Simulation summary

PET-OMat-S (machine-learned potential) run on ordered Mg0.5Zn0.5S [I-42d, #122], uniaxial [110] strain of +1% finished: volume = 21.7 Å³/atom
PBEsol+D3(BJ) run on In2C [P63/mmc] finished: volume = 17.9 Å³/atom
r2SCAN run on BeSe [P4_2/mnm, #136], uniaxial [001] strain of -1% finished: volume = 18.0 Å³/atom
PET-OMAD-S+D3(BJ) (machine-learned potential) run on ordered Zn0.5Cd0.5Se [P-4m2, #115] finished: volume = 24.3 Å³/atom
r2SCAN run on Al2InN3 [Cc, #9] finished: volume = 11.9 Å³/atom
r2SCAN+D3(BJ) run on AgCuGeS4Zn [I-4, #82] finished: volume = 19.6 Å³/atom
HSE06 run on Ga2Ta3Zr [Fmm2, #42] finished: volume = 17.5 Å³/atom
PET-OMAD-S+D3(BJ) (machine-learned potential) run on AsMgNa [F-43m, #216] finished: volume = 21.7 Å³/atom [lab value: AsMgNa (P4/nmm): volume = 23.18 Å³/atom (diffraction)]
rVV10 run on AgAuCl4 [C2/c, #15] finished: volume = 24.5 Å³/atom [lab value: volume = 24.88 Å³/atom (diffraction)]
ωB97X run on Ag2S4SiZn [I-4, #82] finished: volume = 21.4 Å³/atom
PET-OMat-S (machine-learned potential) run on F6MoNaTl2 [Fm-3m, #225], -1% isotropic strain within the (111) plane finished: volume = 16.9 Å³/atom [lab value: unstrained F6MoNaTl2 (Fm-3m): volume = 16.17 Å³/atom (diffraction)]
r2SCAN run on CK [Immm, #71] finished: volume = 26.3 Å³/atom [lab value: CK (C2/m): volume = 32.07 Å³/atom (diffraction)]
CHGNet 0.3.0 (machine-learned potential) run on YLuO3 [Pnma] finished: volume = 13.7 Å³/atom
MACE-MPA-0 (machine-learned potential) run on Ag3Au [I4/mmm, #139], -1% isotropic strain within the (001) plane finished: volume = 17.9 Å³/atom
r2SCAN run on Al2GaIn5N8 [Cm, #8] finished: volume = 13.6 Å³/atom
optPBE-vdW run on CoGeMg [P4/nmm, #129] finished: volume = 15.6 Å³/atom